{"compound": "hexagonal Ba₂AgAuAs₂", "space_group": "P-6m2, hexagonal", "method": "r2SCAN+SOC", "remark": "doubtful: it includes the strain energy of another functional's geometry", "formation energy [eV/atom]": -1.0}
{"compound": "orthorhombic HfSnGe₂O₈", "space_group": "Cmmm, orthorhombic", "method": "r²SCAN", "formation energy [eV/atom]": -2.2}
{"compound": "triclinic AlPO₂S₂", "space_group": "P1, triclinic", "method": "r²SCAN", "formation energy [eV/atom]": -1.7}
{"compound": "M-YTaO₄", "space_group": "C2/c, monoclinic", "measured": "formation enthalpy -2067 kJ/mol (powder, 298 K, oxide melt solution calorimetry)", "method": "PBEsol", "formation energy [eV/atom]": -3.3}
{"compound": "TiMo2Ru", "space_group": "Immm", "method": "r²SCAN", "formation energy [eV/atom]": -0.2}
{"compound": "tetragonal Al₅P₄Sb", "space_group": "I-4m2, tetragonal", "method": "PBEsol", "formation energy [eV/atom]": -0.4}
{"compound": "HfNb3", "space_group": "P4/mmm", "method": "HSE06", "formation energy [eV/atom]": 0.1}
{"compound": "tetragonal Mg₅PdAl", "space_group": "P4/mmm, tetragonal", "method": "BLYP", "formation energy [eV/atom]": -0.3}
{"compound": "rhombohedral GeIrF₆", "space_group": "R-3, rhombohedral", "method": "SevenNet-l3i5 (machine-learned potential)", "formation energy [eV/atom]": -1.7}
{"compound": "orthorhombic Mo₃C", "space_group": "Immm, orthorhombic", "method": "LDA", "remark": "doubtful: it includes the strain energy of another functional's geometry", "formation energy [eV/atom]": 0.0}
{"compound": "orthorhombic HfIrRhNi", "space_group": "Pmmm, orthorhombic", "method": "r²SCAN", "formation energy [eV/atom]": -0.7}
{"compound": "monoclinic Hg₃BiClI₂", "space_group": "Pm, monoclinic", "method": "AM05", "formation energy [eV/atom]": -0.5}
{"compound": "BaAuGe", "space_group": "P63/mmc", "method": "LDA", "formation energy [eV/atom]": -0.7}
{"compound": "orthorhombic Sc₂SiAl", "space_group": "Pmma, orthorhombic", "method": "PBEsol", "formation energy [eV/atom]": -0.5}
{"compound": "OsAlO4", "space_group": "P21/c", "method": "MACE-MPA-0 (machine-learned potential)", "formation energy [eV/atom]": -1.9}
{"compound": "TaVSi2Sb2", "space_group": "P4mm", "method": "HSE06", "formation energy [eV/atom]": -0.4}